PBEsol+DMFT predicts that Hf₂CrN₃ (hafnium chromium nitride) in P-3m1 has a largest lasting moment of a d shell in the paramagnet of 2.046 μB and a largest instantaneous moment of a d shell of 2.514 μB.
r²SCAN+SOC gives vanadium replacing Ta (site 2 of 2) in Ta₂WMoN₄ (tantalum tungsten molybdenum nitride) in P2/m (substitution level 1/8) a density of states within about 0.4 eV of the Fermi level of 0.400 states/eV per atom.
r²SCAN gives the (010) surface plane of intermetallic Sr₃MgIn in Cmcm (thickness t = 11.0 Å) a mean distance to the nearest neighbour of 3.500 Å, a distance between the film's outermost nuclei of 7.952 Å and a shortest distance between two atoms of 3.476 Å.
PBEsol+DMFT predicts that the point defect Si_Al in TiTa₂AlC₂ (titanium tantalum aluminum carbide) in P6₃/mmc (substitution level 1/8) has a largest lasting moment of a d shell in the paramagnet of 0.039 μB and a largest instantaneous moment of a d shell of 1.523 μB.
r²SCAN predicts that a neutral In-on-Au antisite in Au3In4 in I-43d (28-atom cell) has a mean outward shift of the defect site's first shell of neighbours of 0.157 Å and a largest shift of a host atom of 0.205 Å.
GGA-PBEsol gives intermetallic PdCoIn₄ in P4/mmm an elastic constant C33 of 140.0 GPa, an elastic constant C44 of 33.20 GPa, a Poisson's ratio (Hill average) of 0.343, a longitudinal speed of sound in a polycrystal of 4.059 km/s, a transverse speed of sound in a polycrystal of 1.984 km/s and an elastic Debye temperature of 243.7 K.
GGA-PBEsol predicts that a (001) film of LaIr₄Ge₆ (lanthanum iridium germanide) (ca. 9 Å thick, in the ordered crystal's own setting, outermost Ge sites occupied by Sn) has a work function of 4.5 eV.
PET-OMat-S (machine-learned potential) predicts that the neutral point defect Va_Ca in Ca₂Zn₄Ga₃Si (calcium zinc gallium silicide) in P-4m2 (pure-element reservoirs, 30-atom supercell) has a formation energy of 2.7 eV.
r²SCAN+rVV10 predicts that the neutral point defect Va_Mg (site 1 of 5) in intermetallic CaMg₁₄Zr in P4/mmm (pure-element reservoirs, 32-atom supercell) (remark: doubtful: it includes the strain energy of another functional's geometry) has a formation energy of 1.2 eV.
GGA-PBEsol predicts that the neutral point defect Va_Te (site 2 of 2) in Rh₂Te (rhodium telluride) in P31m (Rh-rich environment, 27 atoms per supercell) has a formation energy of 2.7 eV.
WC predicts that the (110) surface plane of intermetallic Y₃AuZn₂ in P4/mmm (thickness t = 10.0 Å) (remark: doubtful: it includes the strain energy of another functional's geometry) has a surface energy of 1.4 J/m2.
HSEsol predicts that intermetallic V₃WRu₂ in Cmmm has a density of states within about 0.4 eV of the Fermi level of 0.707 states/eV per atom.
r²SCAN+D3(BJ)-ATM predicts that NbSn₂Se₆ (niobium tin selenide) in C2/m has a volume of 26 Å³/atom.
r²SCAN+SOC predicts that the (010) surface plane of intermetallic Nb₂WMo₃ in Cmmm (thickness t = 20.2 Å) (remark: doubtful) has a density of states within about 0.2 eV of the Fermi level of 0.551 states/eV per atom.
MACE-MPA-0 (machine-learned potential) predicts that the neutral point defect Inᵢ in Al₅InPAs₅ in P1 (pure-element reservoirs, 36-atom supercell) has a formation energy of 3.1 eV.
HSE gives the neutral point defect Li_Ta in LiSr₃TaO₆ (lithium strontium tantalum oxide) in R-3c (44 atoms/cell) a computed widest gap near the Fermi level of 3.348 eV, a computed gap between filled and empty levels of 2.042 eV, a net spin moment of the cell of 4 μB and a largest spin moment on one atom of 0.620 μB.
PET-OMAD-S (machine-learned potential) predicts that the neutral point defect Va_N (site 1 of 3) in Sc₂C₃N₆ in C2/m (pure-element reservoirs, 33-atom supercell) has a formation energy of 2.1 eV.
r²SCAN+SOC predicts that B2 GdAl in Pm-3m has a magnetic moment of 3.6 μB/atom.
GGA-PBEsol predicts that intermetallic BaCaIrZn₆ in P3m1 has a density of states within about 0.4 eV of the Fermi level of 0.471 states/eV per atom.
In the lab, ZnSe0.5Te0.5 (alloy, F-43m) shows a band gap of 2.3 eV. HSE predicts that Zn₂SeTe in P3m1 has a computed widest gap near the Fermi level of 1.412 eV and a computed gap between filled and empty levels of 1.412 eV.
r²SCAN predicts that intermetallic BaPd₃Ga₄ in P4/mmm has a lattice constant a of 4.396 Å and a lattice constant c of 8.275 Å.
DFT-LDA gives the neutral point defect Si_Sn in SnSi₄ (tin silicide) in I-4m2 (Sn-rich environment, 30 atoms per supercell) (remark: doubtful: it includes the strain energy of another functional's geometry) a formation energy of -0.4 eV.
vdW-DF3-opt2 gives Hf₃ZrTiN₅ (hafnium zirconium titanium nitride) in R3m a density of states within about 0.4 eV of the Fermi level of 0.332 states/eV per atom.
r²SCAN predicts that the neutral point defect Va_S (site 6 of 7) in ReMo₃S₇Te in Pm (pure-element reservoirs, 24-atom supercell) (remark: doubtful: it includes the strain energy of another functional's geometry) has a formation energy of 3.0 eV.
r²SCAN gives Tl₂PtBr₄ (thallium platinum bromide) in P4/mmm a volume of 35 Å³/atom.
DFT-LDA gives the point defect P_Se (site 4 of 4) in Ta₂NbMoSe₈ (tantalum niobium molybdenum selenide) in Imm2 (substitution level 1/16) (remark: doubtful: the cells may differ in a second way, such as a distortion that only some of them made, so their differences needn't come from the stated change) a density of states within about 0.4 eV of the Fermi level of 0.571 states/eV per atom.
r²SCAN gives the point defect P_C in tin(II) oxalate in C2/c (substitution level 1/12) a net spin moment of the cell of 1 μB and a largest spin moment on one atom of 0.109 μB.
As measured, undoped YInO3 (P63cm) has a band gap of 3.8 eV (powder, diffuse reflectance edge). HSE predicts that the point defect Cu_In in yttrium indium oxide in P6₃cm (substitution level 1/6) has a computed widest gap near the Fermi level of 2.139 eV and a computed gap between filled and empty levels of 2.139 eV.
HSE gives a sheet of GeBi2Se4 in R-3m (2 layers) a computed smallest direct gap of 0.977 eV.
HSE predicts that VAl₄O₇ (vanadium aluminum oxide) in Cmcm has a computed widest gap near the Fermi level of 2.263 eV, a computed gap between filled and empty levels of 2.263 eV and a largest spin moment on one atom of 2.422 μB.
r²SCAN+D3(BJ)+SOC gives the (10-10) surface plane of intermetallic Sc₃RhAl₃Sn₂ in P-62m (thickness t = 12.0 Å) a work function of 3.7 eV.
HSE gives the (100) surface of Ta2Nb4CN5 in C2/m (11.3 Å film) (remark: doubtful: it includes the strain energy of another functional's geometry) a surface energy of 2.6 J/m2.